Calculations on InScY2N4 (Cccm) with r²SCAN (remark: doubtful) yield a hole mass (harmonic mean over directions) of 0.528 m_e.
Calculations on chalcopyrite CuBS2 ((001) biaxial strain, ε = -2.4%) with PBEsol yield a strain normal to the (001) plane of 2.543 %.
With PET-OMat-S (machine-learned potential), we obtain for TiWHfN3 (Imm2) a lowest optical phonon at the zone centre (negative if imaginary) of -128.0 cm⁻¹.
With PBEsol, we obtain for SnGe4SeTe4 (Cm) ((010) biaxial strain, ε = -2%) an energy relative to the unstrained cell of 6.998 meV/atom and a mean in-plane stress, positive in tension of -2.206 GPa.
Calculations on TiRuSrBaO6 (P42/mmc) with r²SCAN (remark: doubtful) yield a net magnetic moment of 0.20 μB/atom.
Calculations on MoNbS4 (P-6m2) ((0001) biaxial strain, ε = +2%) with WC yield a density of states at the Fermi level of 0.460 states/eV per atom.
With rev-vdW-DF2, we obtain for SnSb2Te4 (R-3m) a volume of 32.6 Å³/atom. In experiments on SnSb2Te4 (R-3m), the volume is 31.94 Å³/atom (diffraction).
Calculations on FeMnW2 (P4/mmm) with PET-OMat-S (machine-learned potential) (remark: without LO-TO splitting) yield a highest zone-center phonon frequency of 174 cm-1.
With GFN1-xTB (tight binding), we obtain for Ga2InN3 (P63mc) ((0001) biaxial strain, ε = -0.5%) an energy relative to the unstrained cell of 0.400 meV/atom and a mean in-plane stress, positive in tension of -0.909 GPa.
With PBE, we obtain for Bi2AlIn (P3m1) (remark: doubtful) a density of states within about 0.2 eV of the Fermi level of 0.044 states/eV per atom.
Calculations on GeCPb6 (Cm) with r²SCAN yield a mean distance from the Pb site to its first shell of neighbours of 3.053 Å.
Calculations on Sn2MoTe6 (C2/m) with HSE06 yield a computed band gap of 0.00 eV.
With MACE-MPA-0 (machine-learned potential), we obtain for Pb4SnTe5 (C2/m) (+0.5% biaxial strain in the (100) plane) an energy relative to the unstrained cell of 0.325 meV/atom and a mean in-plane stress, positive in tension of 0.297 GPa.
With vdW-DF-cx, we obtain for ZrHf2SiO8 (I-4m2) ((001) biaxial strain, ε = -1.5%) a hole mass (harmonic mean over directions) of 2.629 m_e.
Calculations on willemite-II Si3N4 with AM05 yield a computed smallest direct gap of 4.115 eV. Experiment gives Si3N4 (cubic spinel, Fd-3m) a band gap of 4.8 eV (powder, soft X-ray absorption and emission spectroscopy).
With PBEsol, we obtain for Zn3MgS4 (Pmc21) a volume of 20.0 Å³/atom.
With PBEsol, we obtain for KTi2CP (P4mm) a formation energy of -0.44 eV/atom.
Calculations on ZnSe (uniaxial [111] strain of -2%) with GW (G0W0@PBE) yield a computed smallest direct gap of 2.301 eV. Experimentally, unstrained ZnSe (F-43m) has a band gap of 2.8 eV (0 K).
Calculations on L12 PtNi3 (Pm-3m) (at 2 GPa) with PBEsol yield a net magnetic moment of 0.62 μB/atom. In the lab, PtNi3 (Cu3Au type, Pm-3m) at ambient pressure shows a saturation moment per atom of 0.415 μB (0 K, ordered state).
With SCAN, we obtain for ZrHfO4 (P21/c) (remark: doubtful: it includes the strain energy of another functional's geometry) an energy relative to the C2/m structure of 9.25 meV/atom.
With PBEsol, we obtain for alpha-Ta a volume of 17.7 Å³/atom. Experimentally, it has a volume of 18.01 Å³/atom (diffraction).
Calculations on Co2Ni (I4/mcm) with PET-OMat-S (machine-learned potential) yield a lowest optical phonon at the zone centre (negative if imaginary) of 54.37 cm⁻¹.
With PBE, we obtain for HfZrNbN3 (P-3m1) (P-3m1 order with 33% unlike pairs) a density of 9.695 g/cm³, a mean distance to the nearest neighbour of 2.248 Å, a lattice constant a of 3.199 Å and a lattice constant c of 15.64 Å.
With PBEsol, we obtain for Zr3Hf2O10 (C2/m) (remark: doubtful: it includes the strain energy of another functional's geometry) a formation energy of -3.62 eV/atom.